formula & system & method & remark & result & measured \\
\hline
layered hexagonal (held flat) GaN with Sr on 8.33% of the cation sites and Ti on 8.33% of the cation sites & stress-free, one quasi-random Ga40Sr4Ti4N48 cell & HSE06 on r²SCAN+rVV10 geometries & this method missed its lab check & computed bandgap (counting any defect levels) 2.4 eV & - \\
InNdO$_3$ perovskite & - & DD-PBE0 on r²SCAN+rVV10 geometries & 4f levels left out & computed bandgap 4.7 eV & band gap = 4.13 eV (orthorhombic perovskite, ceramic, diffuse reflectance spectroscopy) \\
polar orthorhombic (Pca21) ZrO2 with Sc on 6.25% of the cation sites and compensating vacancies on 1.56% of the O sites & (111) film at -2% biaxial strain, one quasi-random Zr30Sc2O63 cell & DFT-LDA & not checked against measurements & computed bandgap (counting any defect levels) 3.3 eV & - \\
HfO$_2$:Sc (Pca2₁, 6.25% cation-site substitution, 1.56% of O sites vacant for charge balance) & (001) film at +2% biaxial strain, one quasi-random Hf30Sc2O63 cell & GGA-PBEsol & not checked against measurements & computed bandgap (counting any defect levels) 3.5 eV & - \\
rutile TiO2 & (111) film clamped to the lattice of MoO2, space group C2/c & DD-PBE0 on r²SCAN+rVV10 geometries & not checked against measurements & computed bandgap 3.4 eV & - \\
titanium-doped HfO$_2$ in the polar Pca2_1 phase, Ti on 6.25% of cation sites & (001) film at -3% biaxial strain, one quasi-random Hf30Ti2O64 cell, uniform polarization reversal through the tetragonal structure & HSE06 on r²SCAN+rVV10 geometries & the tetragonal structure is no minimum here, so the path may pass by others & computed bandgap (at the transition state) 4.7 eV & - \\
wurtzite Ga$_{0.75}$Sc$_{0.25}$N with 16.7% B on the cation sublattice & stress-free, one quasi-random Ga28Sc12B8N48 cell & HSE06 hybrid DFT & this method missed its lab check & computed bandgap (counting any defect levels) 3.4 eV & - \\
polar orthorhombic (Pca21) ZrO2 with Sr on 3.12% of the cation sites and compensating vacancies on 1.56% of the O sites & (001) film at +3% biaxial strain, one quasi-random Zr31SrO63 cell, uniform polarization reversal with oxygen crossing the cation planes, through Pbcm & HSE06 on r²SCAN+rVV10 geometries & - & computed bandgap (at the transition state) 4.3 eV & - \\
O-deficient Sn-doped monoclinic HfO$_2$ (P21/c), 6.25% of cations replaced by Sn and 1.56% of O sites vacant without charge compensation & stress-free, one quasi-random Hf30Sn2O63 cell & HSE06 hybrid DFT & not checked against measurements & computed bandgap (counting any defect levels) 3.6 eV & - \\
zinc blende ZnO with uncompensated vacancies on 6.25% of the O sites & stress-free, Zn48O45 cell & HSE06 on r²SCAN+rVV10 geometries & this method missed its lab check & computed bandgap (counting any defect levels) 2.5 eV & - \\
a stack of MoS2, WS2 and WS2 (bottom to top) in AbA BaB CbC stacking & sites lettered from the bottom, anions in capitals, strained to a common lattice & DFT-LDA & not checked against measurements & computed bandgap 1.0 eV & - \\
rutile TiO2 with 2 Al for Ti and 1 O vacancy in 8 formula units & lowest arrangement found, (101) film strained 50% of the way to the lattice of IrO2, space group P1 & HSE06 on r²SCAN+rVV10 geometries & not checked against measurements & computed bandgap 3.8 eV & - \\
the 180° domain wall on (010) in polar orthorhombic (Pca21) HfO2 & with the tetragonal pattern reversed and the polar layers shifted by half a cell, at -2% biaxial strain across the polar axis & HSE06 on r²SCAN+rVV10 geometries & not checked against measurements & computed bandgap (of a single domain, on the supercell's k-mesh) 6.1 eV; computed bandgap (with the walls, on the supercell's k-mesh) 5.3 eV; valence band edge relative to the single-domain value 0.56 eV; CBO relative to a single domain -0.29 eV & - \\
wurtzite ZnO co-doped with Li (16.7% of cation sites) and B (16.7% of cation sites) & stress-free, one quasi-random Zn32Li8B8O48 cell, uniform polarization reversal through the layered hexagonal structure & HSE06 on r²SCAN+rVV10 geometries & - & computed bandgap (at the transition state) 2.9 eV & - \\
anatase TiO$_2$ co-doped with 1 Mg substituting for Ti and 2 interstitial H per 8 formula units & lowest arrangement found, stress-free, space group P1 & DD-PBE0 on r²SCAN+rVV10 geometries & not checked against measurements & computed bandgap 3.6 eV & - \\
layered h-Al$_{0.75}$Sc$_{0.25}$N (constrained flat) with 12.5 cat.% Ca and charge-compensating nitrogen vacancies (4.17% of N sites) & stress-free, one quasi-random Al30Sc12Ca6N46 cell & HSE06 on r²SCAN+rVV10 geometries & this method missed its lab check; an electronic state is unsure & computed bandgap (counting any defect levels) 0.7 eV & - \\
wurtzite AlN co-doped with B (12.5% of cation sites) and Gd (12.5% of cation sites) & stress-free, one quasi-random Al36B6Gd6N48 cell & GGA-PBEsol & the same calculation in HSE06 missed its lab check; 4f levels left out & computed bandgap (counting any defect levels) 2.6 eV & - \\
wurtzite AlN co-doped with Ca (16.7% of cation sites) and Hf (16.7% of cation sites) & (0001) film at +1% biaxial strain, one quasi-random Al32Ca8Hf8N48 cell & HSE06 on r²SCAN+rVV10 geometries & this method missed its lab check & computed bandgap (counting any defect levels) 2.9 eV & - \\
rutile TiO2 & (100) film clamped to the lattice of RhO2, space group Pnn2 & HSE06 on r²SCAN+rVV10 geometries & not checked against measurements & computed bandgap 3.5 eV & - \\
wurtzite Al$_{0.67}$Sc$_{0.33}$N co-doped with Ca on 8.33% of cation sites and O on 8.33% of anion sites & stress-free, one quasi-random Al28Sc16Ca4N44O4 cell & HSE06 hybrid DFT & this method missed its lab check & computed bandgap (counting any defect levels) 4.3 eV & - \\
polar orthorhombic (Pca21) ZrO2 with Sc on 6.25% of the cation sites and Ta on 6.25% of the cation sites & stress-free, one quasi-random Zr28Sc2Ta2O64 cell, lowest unconstrained path found for polarization reversal in 32 formula units & HSE06 on r²SCAN+rVV10 geometries & - & computed bandgap (at the transition state) 5.5 eV & - \\
wurtzite Ga$_{0.75}$Sc$_{0.25}$N with 2.08% B on the cation sublattice & stress-free, one quasi-random Ga35Sc12BN48 cell & DFT-LDA & the same calculation in HSE06 missed its lab check & computed bandgap (counting any defect levels) 2.6 eV & - \\
the 180° domain wall on (31-40) in wurtzite AlN & an IDB* with a kink every 3½ cells, whose step moves those kinks & r²SCAN+rVV10 & not checked against measurements; small changes of the gap are unreliable & computed bandgap (of a single domain, on the supercell's k-mesh) 4.9 eV; computed bandgap (with the walls, on the supercell's k-mesh) 4.8 eV; valence band edge relative to the single-domain value 0.10 eV; CBO relative to a single domain -0.03 eV & - \\
wurtzite AlN with 16.7% Lu on the cation sublattice & (0001) film at -1% biaxial strain, one quasi-random Al40Lu8N48 cell & HSE06 on r²SCAN+rVV10 geometries & this method missed its lab check & computed bandgap (counting any defect levels) 5.0 eV & - \\
monolayer GeSe (SnS type) & at -1% biaxial strain, relaxed from a polar start & HSE06 on r²SCAN+rVV10 geometries & not checked against measurements & computed bandgap 1.7 eV & - \\
antipolar orthorhombic (Pbca) Hf0.5Zr0.5O2 with Ti on 6.25% of the cation sites & clamped to the polar phase's (001) plane at -3% biaxial strain, in its own lowest orientation, one quasi-random Hf15Zr15Ti2O64 cell & HSE06 on r²SCAN+rVV10 geometries & not checked against measurements & computed bandgap (counting any defect levels) 4.7 eV & - \\
B1-phase GaN with Si occupying 18.8% of the cation sites and 6.25% of the cation sites vacant for charge compensation & stress-free, one quasi-random Ga36Si9N48 cell & DFT-LDA & the same calculation in HSE06 missed its lab check & computed bandgap (counting any defect levels) 1.2 eV & - \\
Al-doped monoclinic Hf$_{0.5}$Zr$_{0.5}$O$_2$ (P21/c) with Al on 6.25% of cation sites and charge-compensating vacancies on 1.56% of O sites & clamped to the polar phase's (001) plane at 0% biaxial strain, in its own lowest orientation, one quasi-random Hf15Zr15Al2O63 cell & r2SCAN meta-GGA & not checked against measurements & computed bandgap (counting any defect levels) 4.3 eV & - \\
monoclinic (P21/c) Hf0.5Zr0.5O2 with Sb on 6.25% of the cation sites and compensating vacancies on 1.56% of the O sites & stress-free, one quasi-random Hf15Zr15Sb2O63 cell & HSE06 on r²SCAN+rVV10 geometries & not checked against measurements & computed bandgap (counting any defect levels) 3.1 eV & - \\
cerium-doped HfO$_2$ in the polar Pca2_1 phase, Ce on 12.5% of cation sites & stress-free, one quasi-random Hf28Ce4O64 cell, uniform polarization reversal with the polar and spacer layers swapping roles & HSE06 on r²SCAN+rVV10 geometries & another path to the same state is lower & computed bandgap (at the transition state) 4.1 eV & - \\
rock salt AlN with Sc on 29.2% of the cation sites & stress-free, one quasi-random Al34Sc14N48 cell & HSE06 on r²SCAN+rVV10 geometries & this method missed its lab check & computed bandgap (counting any defect levels) 2.7 eV & - \\
Lu-doped layered hexagonal GaN (50% of cation sites, layers held flat) & stress-free, one quasi-random Ga24Lu24N48 cell & HSE06 on r²SCAN+rVV10 geometries & this method missed its lab check & computed bandgap (counting any defect levels) 2.2 eV & - \\